First-principles data

W₂MoS₃Se₃, two-dimensional structure by DFT-PBEsol -> electron effective mass 0.43 m_e
CaTiO₃ (space group Amm2, #38) by GLLB-SC -> electron effective mass 0.88 m_e
LaLuGa₂O₆ (space group I4̄2m, #121) by DFT-PBEsol -> electron effective mass 0.51 m_e
LaYSc2O6 (space group Pm), at 3 GPa by SCAN (remark: doubtful) -> electron effective mass 1.85 m_e
Zn₂SnGeO₆ (space group R3, #146), -0.75% biaxial strain in the (0001) plane by DFT-PBE -> electron effective mass 0.19 m_e
Na₂CaSiO₄ (space group I4̄2m, #121) by DFT-PBEsol -> electron effective mass 0.45 m_e
Si₂N₂O (space group Cmc2₁, #36), +0.5% biaxial strain in the (001) plane by DFT-PBE -> electron effective mass 0.45 m_e
ScNbO₄ (space group P4̄m2, #115), at 6 GPa by GLLB-SC (remark: doubtful) -> electron effective mass 0.93 m_e
MgNi₂O₃ (space group P3̄m1, #164), -3% biaxial strain in the (0001) plane, other dimensions held by DFT-PBEsol (remark: doubtful: the gap is so narrow that the bands may be inverted) -> electron effective mass 1.05 m_e
ordered Sc₀.₈Ga₀.₂N (space group R3̄m, #166) by DFT-PBEsol (remark: doubtful: the gap is so narrow that the bands may be inverted) -> electron effective mass 0.29 m_e
BaPbZr₂O₆ (space group P4/mmm, #123) by GLLB-SC -> electron effective mass 0.78 m_e
InGa₂Al₂As₅ (space group Cm, #8), -2% biaxial strain in the (001) plane by DFT-PBE -> electron effective mass 0.05 m_e
orthorhombic ZnSiN₂, +3% uniaxial strain along [010] by PBE+D3(BJ) -> electron effective mass 0.33 m_e
Zn3S2Se (space group P3m1) by PW91 -> electron effective mass 0.14 m_e
ordered Ge₁.₅Si₁.₅N₄ (space group Pm, #6), +1.6% biaxial strain in the (010) plane, other dimensions held by DFT-PBEsol -> electron effective mass 0.35 m_e
HfSSe, two-dimensional structure, +1.5% biaxial strain in its plane by DFT (LDA) -> electron effective mass 0.37 m_e
B1 ZnO, +1.6% biaxial strain in the (001) plane by GLLB-SC -> electron effective mass 0.22 m_e [experiment: unstrained ZnO (P63mc): electron mass 0.24 mₑ]
SrPbY₄O₈ (space group Amm2, #38) by DFT-r2SCAN -> electron effective mass 0.84 m_e
In₂Ga₂SSe₃ (space group P3m1, #156), +2.4% biaxial strain in the (0001) plane by PBE+D3(BJ) (remark: doubtful: the gap is so narrow that the bands may be inverted) -> electron effective mass 0.10 m_e
Ba₂HfPbO₆ (space group P4/mmm, #123) by DFT-PBEsol -> electron effective mass 0.21 m_e
SnSi₂Ge₃ (space group Imm2, #44), -1% uniaxial strain along [010] by DFT-PBEsol (remark: doubtful: the gap is so narrow that the bands may be inverted) -> electron effective mass 0.28 m_e
ordered MoS₁.₇₅Se₀.₂₅ (space group P3m1, #156), -1.5% biaxial strain in the (0001) plane by GFN1-xTB (tight binding) (remark: doubtful: it relaxed to a cell whose proportions differ from the given one's by over 8%) -> electron effective mass 0.85 m_e
LiH₂N (space group I4̄, #82), at 2 GPa by r²SCAN+rVV10 -> electron effective mass 0.56 m_e
β-NaFeO2-type ZnGeN₂, +3% biaxial strain in the (001) plane, other dimensions held by revPBE -> electron effective mass 0.16 m_e
P4S5 (space group P21/m), +0.75% uniaxial strain along [001] by rev-vdW-DF2 (remark: doubtful) -> electron effective mass 0.80 m_e
ordered Ga₁.₅Al₀.₅O₃ (space group R3, #146), +1% biaxial strain in the (0001) plane by DFT (LDA) -> electron effective mass 0.28 m_e
ordered PbTe₀.₅Se₂.₅ (space group C2/c, #15) by DFT-PBE (remark: doubtful: the gap is so narrow that the bands may be inverted) -> electron effective mass 0.20 m_e
Sn₃ZnO₄ (space group Cm, #8) by DFT (LDA) -> electron effective mass 0.45 m_e
AgAsO₃ (space group R3m, #160) by DFT-PBE -> electron effective mass 0.37 m_e
SrPbSn₂O₆ (space group P4/mmm, #123) by DFT-PBEsol -> electron effective mass 0.23 m_e
Ge₂SiN₄ (space group Cc, #9), +2.25% shear strain between [010] and [001] by DFT-PBEsol -> electron effective mass 0.30 m_e
matlockite-type BaFCl (space group P4/nmm, #129), at 4.5 GPa by DFT-PBEsol -> electron effective mass 0.51 m_e